Computed values

According to DFT (PBEsol), AlPd4 (I4/m) has an average volume per atom of 14.4 A^3/atom.
According to hybrid DFT (HSE06), H4MnAs3NS6 (R3) has a calculated band-gap energy of 2.97 eV. In experiments on it, the band gap is 2.08 eV (optical absorption edge).
According to hybrid DFT (HSE06), Al5Ni4Co (P3m1) (at 2 gigapascals) has a magnetic moment of 0.26 μB/atom.
According to DFT (PBEsol), CdSbP (R3m) has a ρ of 6.467 g/cm^3, an average nearest-neighbor distance of 2.731 Å, an a of 3.756 Å, a c of 16.72 Å and a mean Cd-site bond distance (CN = 13) of 3.354 Å.
At the rev-vdW-DF2 level, Cd5MgSe2Te4 (P3m1) shows a hole effective mass (harmonic mean over directions) of 0.204 m₀.
According to DFT (r2SCAN), Pb3HgSe2Te2 (Cmmm) (-2.4% biaxial strain parallel to (010)) has a mean in-plane normal stress in the tension-positive convention of -3.610 GPa.
At the TASK level, C2H8N4O3 (P21/c) (at 1.5 gigapascals) (remark: doubtful) shows a conduction-band effective mass of 4.12 m₀.
At the HISS level, Cr5B3 (I4/mcm) (-0.75% biaxial strain parallel to (001)) shows an average volume per atom of 8.6 A^3/atom. When unstrained Cr5B3 (I4/mcm) is measured, the volume is 9.91 Å³/atom (diffraction).
According to BEEF-vdW, FeTaP (Pnma) has a N(E) within ~0.4 eV of E_F of 0.428 states/eV per atom.
According to PET-OMat-S (machine-learned potential), MgCa2Se3 (Immm) has an average volume per atom of 24.7 A^3/atom.
According to DFT (PBEsol), Al3Cu4 (Immm) has a N(E) within ~0.2 eV of E_F of 0.177 states/eV per atom.
According to MACE-MPA-0 (machine-learned potential), BiPbAu (P3m1) has a lowest optical-branch frequency at the BZ center (negative for an imaginary mode) of 60.43 cm^-1.
According to DFT (PBEsol), Sn3Sc2 (Immm) has an average volume per atom of 23.6 A^3/atom.
At the DFT (r2SCAN) level, LuCuZnAs2 (P3m1) shows an a of 4.053 Å, a c of 6.645 Å, a ρ of 7.969 g/cm^3 and an average nearest-neighbor distance of 2.540 Å.
At the DFT (r2SCAN) level, PtPdLaGe2 (F222) (atomic ordering with I-4m2 symmetry) shows a N(E) within ~0.4 eV of E_F of 0.577 states/eV per atom.
At the DFT (r2SCAN) level, NiIn4Ag (P4/mmm) (+0.5% biaxial strain in the (001) plane) shows an a of 3.133 Å, a c of 12.67 Å, a ρ of 8.359 g/cm^3, an average nearest-neighbor distance of 2.894 Å, a minimum first-shell distance around Ag of 3.058 Å and a longest Ag–neighbour distance in the first coordination sphere of 3.133 Å.
At the DFT (r2SCAN) level, InHf4C3 (P63/mmc) shows a N(E) within ~0.4 eV of E_F of 0.199 states/eV per atom.
At the MGGAC level, M'-yttrium orthotantalate (P2/c) ([010], [001] shear strain component = +3.6%) shows a hole effective mass (harmonic mean over directions) of 1.992 m₀.
According to GFN1-xTB (tight binding), CdPb3Se4 (P4/mmm) ([110] axis strained uniaxially by -1.5%) has a strain energy of 3.902 meV atom⁻¹ and a longitudinal stress in uniaxial tension (+) or compression (−) of -3.378 GPa.
According to r2SCAN+rVV10, Sn2NbTaSe6Te2 (P3m1) has a ρ of 6.746 g/cm^3, an average nearest-neighbor distance of 2.687 Å, an a of 3.718 Å, a c of 51.01 Å and a mean Sn-site bond distance (CN = 6) of 2.687 Å.
At the MS-PBEl level, HfCr3Al2C2 (P3m1) shows a formation energy of -0.13 eV per atom.
At the r2SCAN+D3(BJ) level, ReW3S8 (P-6m2) (+1.5% biaxial strain parallel to (0001)) shows a strain perpendicular to the (0001) plane of -0.611 %.
At the DD-r2SCANH level, WYN3 (C2/c) shows a calculated E_g^dir of 3.833 eV.
According to DFT (PBEsol), Mg2ZnHgSe4 (Cm) (+2% uniaxial strain along [100]) has an average volume per atom of 26.0 A^3/atom.
At the PET-OMat-S+D3(BJ) (machine-learned potential) level, xenon (Xe) (R-3m) (at 4 gigapascals) shows an enthalpy difference with respect to fcc of 1.990 meV atom⁻¹.
According to AM05, ZrLa2O2 (I4/mmm) has an average volume per atom of 24.3 A^3/atom.
At the DFT-LDA level, WSSe (P-6m2) (-0.5% biaxial strain parallel to (0001)) shows a calculated band-gap energy of 0.84 eV. In experiments on WSSe (P3m1), the optical gap is 1.9 eV (film, 1 layer, 0 K, photoluminescence).
At the DFT-LDA level, SnU (Pm-3m) shows a calculated band-gap energy of 0.00 eV.
According to rev-vdW-DF2, PbMgSe2 (Amm2) (on the lattice of PbCdSe2) has a calculated E_g^dir of 1.027 eV.
At the DFT (r2SCAN) level, Mg2Cd3Te5 (R3m) (+0.8% biaxial strain parallel to (0001)) shows an a of 4.649 Å, a c of 56.04 Å, a ρ of 4.862 g/cm^3, an average nearest-neighbor distance of 2.822 Å, a minimum first-shell distance around Te of 2.796 Å and a longest Te–neighbour distance in the first coordination sphere of 2.848 Å.
According to DFT (PBEsol), CuRuTaMg (F-43m) has a formation energy of -0.04 eV per atom.
According to PET-MAD-S 1.6+D3(BJ) (machine-learned potential), NaCdInCl6 (P312) has a second-order elastic constant C44 of 10.66 GPa, a ν_VRH of 0.318, a longitudinal wave velocity of the polycrystalline aggregate of 3.496 km s⁻¹, an isotropic aggregate V_S of 1.804 km s⁻¹ and a Debye temperature (elastic) of 205.6 K.